| crystal | space group | system | experiment | functional | remark | ω_max(Γ) [cm⁻¹] |
|---|---|---|---|---|---|---|
| In (indium) | I4_1/amd, No. 141 | - | - | vdW-DF-cx | without LO-TO splitting | 118 |
| 4H-silicon | P6_3/mmc, No. 194 | - | Si (diamond cubic, Fd-3m): highest zone-centre phonon 520.4 cm⁻¹ (Raman spectroscopy) | LDA | without LO-TO splitting | 518 |
| GaAs (gallium arsenide) | - | -4.5% axial strain along [111] at fixed cross-section | unstrained GaAs (F-43m): highest zone-centre phonon 269 cm⁻¹ (far-infrared ellipsometry) | GFN1-xTB (tight binding) | without LO-TO splitting | 242 |
| K2MgSnF6 | C2/m | - | - | GGA-PBE | without LO-TO splitting | 427 |